First-principles data

DFT-r2SCAN predicts that cubic CsGeCl3 (Pm-3m) has a volume of 29.2 Å³/atom.

DFT-PBE predicts that BiLi₆KO₆ (R3̄m, #166) ([11̄00] axis strained uniaxially by +1%) has a volume of 11.1 Å³/atom. In experiments on unstrained BiLi6KO6 (R-3m), the volume is 10.65 Å³/atom (293 K, diffraction).

DFT-r2SCAN predicts that hcp Ag (P63/mmc) (-1% biaxial strain in the (0001) plane) has a volume of 17.2 Å³/atom. In the lab, unstrained Ag (P63/mmc) shows a volume of 17.81 Å³/atom (diffraction).

SevenNet-0 (machine-learned potential) gives Ga₂S₂Te (I4₁md, #109) a volume of 27.1 Å³/atom.

DFT-PBEsol predicts that Ca2PbMnO6 (I4/m) has a volume of 12.0 Å³/atom.

DFT-PBEsol gives ferroelectric NbLiO₃ ([112̄0] axis strained uniaxially by -3%) a volume of 10.4 Å³/atom. Measurements on unstrained NbLiO3 (R3c) find a volume of 10.61 Å³/atom (293 K, diffraction).

PET-OMat-S (machine-learned potential) gives Sc2AlN3 (P-3m1) a volume of 10.5 Å³/atom.

DFT-PBE predicts that ZrHfN₂ (P4/mmm, #123) has a volume of 11.9 Å³/atom.

EAM (force field) gives Fe2CoNi (P4/mmm) (remark: doubtful: it relaxed to a cell whose proportions differ from the given one's by over 8%) a volume of 11.5 Å³/atom.

BLYP gives Ta2GeSi3 (Amm2) a volume of 16.0 Å³/atom.

SevenNet-0 (machine-learned potential) gives HfZrO₄ (P4̄m2, #115) a volume of 11.5 Å³/atom.

DFT-PBEsol predicts that SnHfPb₂O₆ (Pmm2, #25) has a volume of 13.9 Å³/atom.

DFT-PBE gives WMoO6 (P4mm) a volume of 14.4 Å³/atom.

PET-OMat-S (machine-learned potential) gives SnGe₅N₈ (F4̄3m, #216) a volume of 10.8 Å³/atom.

PET-OMat-S (machine-learned potential) predicts that Al₂Zr₄CN (P3̄m1, #164) ([112̄0] axis strained uniaxially by -3%) has a volume of 16.7 Å³/atom.

DFT-PBE predicts that B2 FeTi has a volume of 12.9 Å³/atom. As measured, it has a volume of 13.18 Å³/atom (diffraction).